At the DFT-LDA level, Ba$_{2}$SBr$_{2}$ in R$\bar{3}$m shows a compression modulus of 35 GPa.

At the GGA-PBEsol level, InPd4NiSn2 in Amm2 shows a D(E) averaged from about 0.2 eV below to about 0.2 eV above E$_{F}$ of 0.506 states/eV per atom.

According to BEEF-vdW, VTe$_{2}$ in P6$_{3}$mc (+2.25% biaxial strain in the (0001) plane, other dimensions held) has a D(E) averaged from about 0.2 eV below to about 0.2 eV above E$_{F}$ of 0.862 states/eV per atom, a DOS spin polarization near E$_{F}$ of 78.92 %, a max. atomic spin moment m$_{s}$ of 1.421 μB, a strain energy of 6.928 meV/atom and a mean in-plane stress σ$_{∥}$ (positive = tensile) of 1.696 GPa.

According to GGA-PBEsol, GaAlBi$_{2}$ in Pmm2 (+1.5% biaxial strain in the (001) plane) has a mean in-plane stress σ$_{∥}$ (positive = tensile) of 0.885 GPa.

At the r2SCAN0 level, C4H9PO4S in Pc (+3% uniaxial strain along [001]) shows a computed electronic band gap of 6.39 eV.

At the optB88-vdW level, IrAsO$_{4}$ in C2/c shows a computed electronic band gap of 0.00 eV.

At the SevenNet-0 (machine-learned potential) level, Sn$_{3}$Zn$_{3}$Se$_{5}$Te in P3m1 (remark: without LO-TO splitting) shows an ω$_{max}$(Γ) of 196 cm-1.

According to HSE06 hybrid DFT, V2Ru in P-3m1 has a computed electronic band gap of 0.00 eV.

According to MS-B86bl, Cr$_{2}$PdTe$_{6}$ in P$\bar{3}$1m (at 2 GPa) has a magnetization M of 0.60 μ_B/atom.

At the HSE06 hybrid DFT level, UPd2Ge2 in I4/mmm (remark: not the ground state; doubtful) shows a formation energy per atom of -0.82 eV/atom.

According to r2SCAN meta-GGA, Sc$_{4}$GeSe$_{3}$ in Cmmm has a volume per atom of 20.6 Å^3/atom.

At the PET-OMat-S (machine-learned potential) level, Hg$_{5}$Zn$_{2}$Te$_{7}$ in R$\bar{3}$m shows a formation energy per atom of -0.04 eV/atom.

At the PET-OMAD-S+D3(BJ) (machine-learned potential) level, Ga2SeTe2 in Imm2 (+2.25% uniaxial strain along [100]) shows a volume per atom of 27.2 Å^3/atom.

According to HSE06 hybrid DFT, WN in Pnma has a volume per atom of 10.0 Å^3/atom. As measured, WN (P-6m2) has a volume of 10.23 Å³/atom (diffraction).

According to HSEsol, TaTi$_{2}$S$_{2}$Se$_{4}$ in Cm (-1.5% biaxial strain in the (001) plane) has a D(E) averaged from about 0.2 eV below to about 0.2 eV above E$_{F}$ of 0.317 states/eV per atom.

According to HSE06 hybrid DFT, Ni3Sb in Pm-3m has a D(E) averaged from about 0.2 eV below to about 0.2 eV above E$_{F}$ of 0.529 states/eV per atom.

According to r2SCAN meta-GGA, HfTiAl in P6$_{3}$/mmc has a single-crystal elastic constant C33 of 257.0 GPa, a single-crystal elastic constant C44 of 63.92 GPa, a Poisson's ratio ν$_{H}$ in the Hill approximation of 0.279, a polycrystalline P-wave velocity of 5.122 km s⁻¹, a transverse sound velocity v$_{t}$ of the polycrystalline aggregate of 2.836 km s⁻¹ and a Debye temperature (elastic) of 357.5 K.

According to GGA-PBEsol, hexagonal YSi$_{2}$ (+1% uniaxial strain along [0001]) has a volume per atom of 18.7 Å^3/atom. In experiments on unstrained YSi2 (P6/mmm), the volume is 17.53 Å³/atom (diffraction).

According to r2SCAN+SOC, UFe2In in Fm-3m (remark: doubtful) has a D(E) averaged from about 0.2 eV below to about 0.2 eV above E$_{F}$ of 1.761 states/eV per atom, a max. atomic spin moment m$_{s}$ of 2.347 μB and a maximum absolute local orbital moment of 1.104 μB.

According to SevenNet-0 (machine-learned potential), TaCoGe2 in P4/nmm (remark: without LO-TO splitting) has an ω$_{max}$(Γ) of 259 cm-1.

According to GGA-PBEsol, lakargiite (CaZrO$_{3}$) (+0.8% uniaxial strain along [010]) has a median optical excitation energy of 7.881 eV, a strain energy of 0.543 meV/atom and a tension-positive uniaxial stress of 1.935 GPa.

According to BEEF-vdW, La$_{2}$CdZnP$_{2}$O$_{2}$ in P$\bar{4}$m2 has a minimum optical phonon frequency ω$_{min}$ at the Γ point (imaginary modes negative) of 59.65 cm-1.

According to MS-B86bl, Nb$_{2}$Cr$_{3}$ in I4/mmm has a D(E) averaged from about 0.2 eV below to about 0.2 eV above E$_{F}$ of 0.683 states/eV per atom.

At the HSE06 hybrid DFT level, Pb$_{2}$YNbO$_{6}$ in C2/m (+0.8% biaxial strain in the (001) plane) shows a lattice constant a of 10.07 Å, a lattice constant b of 5.891 Å, a c-axis length of 5.938 Å, a D$_{calc}$ of 7.989 g/cm³, an average nearest-neighbor distance of 2.129 Å and a shortest center-to-vertex distance in the Y coordination polyhedron of 2.254 Å.